When AgTi4 (I4/mmm) (+1.5% [100]/[001] shear strain) is calculated with GGA-PBEsol, the D(E) averaged from about 0.2 eV below to about 0.2 eV above EF is 1.263 states/eV per atom, the energy relative to the unstrained structure is 0.793 meV per atom and the τ_shear is 1.037 GPa.

When Ru2CuAl3 (P4/mmm) is calculated with GGA-PBEsol, the D(E) averaged from about 0.2 eV below to about 0.2 eV above EF is 0.353 states/eV per atom, the Voigt–Reuss–Hill shear modulus is 107.2 GPa, the Young's modulus (Voigt–Reuss–Hill average) is 269.1 GPa, the elastic tensor component C11 is 312.4 GPa, the elastic tensor component C12 is 121.5 GPa and the elastic tensor component C13 is 114.8 GPa.

We ran OFR2 on Ag4Zn2Ge (Cmmm) and found that its D(E) averaged from about 0.2 eV below to about 0.2 eV above EF is 0.180 states/eV per atom.

We ran GGA-PBEsol on Ti2Ta (Cmcm) and found that its D(E) averaged from about 0.2 eV below to about 0.2 eV above EF is 1.279 states/eV per atom.

We ran GGA-PBEsol on YCoIn5 (P4/mmm) and found that its D(E) averaged from about 0.2 eV below to about 0.2 eV above EF is 0.352 states/eV per atom.

When Au2Al (Cmc2_1) is calculated with r2SCAN-L, the D(E) averaged from about 0.2 eV below to about 0.2 eV above EF is 0.271 states/eV per atom.

When Mg2LaPtGa (I4mm) is calculated with rVV10, the D(E) averaged from about 0.2 eV below to about 0.2 eV above EF is 0.644 states/eV per atom.

When Zr3Ti3CuSe2 (P-62m) is calculated with r²SCAN, the D(E) averaged from about 0.2 eV below to about 0.2 eV above EF is 0.493 states/eV per atom.

We ran DFT-LDA on TiSi2Se6 (P-31m) and found that its D(E) averaged from about 0.2 eV below to about 0.2 eV above EF is 0.281 states/eV per atom.

We ran SCAN on TiNbCAs (P-6m2) and found that its D(E) averaged from about 0.2 eV below to about 0.2 eV above EF is 0.263 states/eV per atom.

When AlB2-type calcium disilicide is calculated with WC, the D(E) averaged from about 0.2 eV below to about 0.2 eV above EF is 0.507 states/eV per atom and the avg. Fermi velocity vF is 6.794 10⁵ m/s.

When ZrCuAl2 (Cmcm) is calculated with MGGAC, the D(E) averaged from about 0.2 eV below to about 0.2 eV above EF is 0.611 states/eV per atom.

We ran OFR2 on ordered Ge0.5SiSn0.5C (I-4m2) and found that its D(E) averaged from about 0.2 eV below to about 0.2 eV above EF is 0.101 states/eV per atom.

When MgPbCdCuTe4 (P2/m) is calculated with BLYP, the D(E) averaged from about 0.2 eV below to about 0.2 eV above EF is 0.472 states/eV per atom.

When Si3C (P6_3mc) is calculated with GFN1-xTB (tight binding), the D(E) averaged from about 0.2 eV below to about 0.2 eV above EF is 0.043 states/eV per atom.

We ran WC on Ta3Pd2 (I4/mmm) (fixed V3Pd2 cell) and found that its D(E) averaged from about 0.2 eV below to about 0.2 eV above EF is 0.609 states/eV per atom.

We ran optB86b-vdW on Cu3Au-type Mn3Ge (under biaxial strain of +2% in the (001) plane, other dimensions fixed) and found that its D(E) averaged from about 0.2 eV below to about 0.2 eV above EF is 1.281 states/eV per atom, its avg. Fermi velocity vF is 1.744 10⁵ m/s, its spin polarization around the Fermi energy is 44.44 %, its maximum spin magnetic moment on a single atom is 1.773 μ_B, its energy relative to the unstrained structure is 11.48 meV per atom and its average in-plane stress (tensile positive) is 7.165 GPa. As measured, unstrained Mn3Ge (Pm-3m) has an ordered moment of 0.87 μB (powder, for Mn, saturation magnetisation per Mn).

We ran r²SCAN on tungsten diarsenide (C2/m) (uniaxially strained by +1% along [010]) and found that its D(E) averaged from about 0.2 eV below to about 0.2 eV above EF is 0.371 states/eV per atom, its energy relative to the unstrained structure is 1.100 meV per atom and its uniaxial stress (+ tensile, − compressive) is 1.895 GPa.

We ran DFT-LDA on Zr3N2 (R-3m) and found that its D(E) averaged from about 0.2 eV below to about 0.2 eV above EF is 0.563 states/eV per atom.

We ran rVV10 on HfSnSe4 (C2/m) and found that its D(E) averaged from about 0.2 eV below to about 0.2 eV above EF is 0.316 states/eV per atom.

When CdTlF6 (R-3) is calculated with GGA-PBEsol, the D(E) averaged from about 0.2 eV below to about 0.2 eV above EF is 0.521 states/eV per atom.

We ran WC on NbAg5 (P4/mmm) and found that its D(E) averaged from about 0.2 eV below to about 0.2 eV above EF is 0.535 states/eV per atom.

When rock-salt gallium telluride (Fm-3m) (uniaxial [111] strain of -3%, laterally clamped) is calculated with DFT-LDA, the D(E) averaged from about 0.2 eV below to about 0.2 eV above EF is 0.366 states/eV per atom, the avg. Fermi velocity vF is 12.27 10⁵ m/s, the energy relative to the unstrained structure is 5.880 meV per atom and the uniaxial stress (+ tensile, − compressive) is -2.740 GPa.

We ran r²SCAN on L12 TaRh3 (Pm-3m) and found that its D(E) averaged from about 0.2 eV below to about 0.2 eV above EF is 0.492 states/eV per atom, its avg. Fermi velocity vF is 5.594 10⁵ m/s, its direction-averaged ωp is 5.652 eV and its direction-averaged ρλ is 9.998 10⁻¹⁶ Ω m².

We ran GGA-PBEsol on Mo3N (R-3c) (fixed Ti3N cell) and found that its D(E) averaged from about 0.2 eV below to about 0.2 eV above EF is 0.735 states/eV per atom.

We ran r²SCAN on ordered CuGa0.25Al0.75 (P4/mmm) and found that its D(E) averaged from about 0.2 eV below to about 0.2 eV above EF is 0.251 states/eV per atom.

We ran HISS on BaRuPb2O6 (R-3) and found that its D(E) averaged from about 0.2 eV below to about 0.2 eV above EF is 0.118 states/eV per atom, its spin polarization around the Fermi energy is 100 % and its maximum spin magnetic moment on a single atom is 1.800 μ_B.

When MgV3N (Pm-3m) is calculated with r²SCAN, the D(E) averaged from about 0.2 eV below to about 0.2 eV above EF is 1.392 states/eV per atom, the direction-averaged ωp is 3.482 eV and the direction-averaged ρλ is 7.877 10⁻¹⁶ Ω m².

When TiVInC (P-6m2) is calculated with GGA-PBEsol, the D(E) averaged from about 0.2 eV below to about 0.2 eV above EF is 0.646 states/eV per atom, the Voigt–Reuss–Hill shear modulus is 96.22 GPa, the Young's modulus (Voigt–Reuss–Hill average) is 235.5 GPa, the elastic tensor component C11 is 257.7 GPa, the elastic tensor component C12 is 52.14 GPa and the elastic tensor component C13 is 100.7 GPa.

When Ba2Cu3S5 (Cmmm) (under biaxial strain of +3% in the (001) plane) is calculated with WC, the D(E) averaged from about 0.2 eV below to about 0.2 eV above EF is 0.504 states/eV per atom, the energy relative to the unstrained structure is 22.01 meV per atom and the average in-plane stress (tensile positive) is 4.724 GPa.

When ordered Ba0.5Sr0.5Al2 (F-43m) is calculated with r2SCAN+D3(BJ), the D(E) averaged from about 0.2 eV below to about 0.2 eV above EF is 0.483 states/eV per atom.

When Ni3ZnC (Pm-3m) (+1.6% biaxial strain in the (001) plane, other dimensions held) is calculated with HSE, the D(E) averaged from about 0.2 eV below to about 0.2 eV above EF is 0.604 states/eV per atom, the energy relative to the unstrained structure is 7.831 meV per atom and the average in-plane stress (tensile positive) is 7.127 GPa.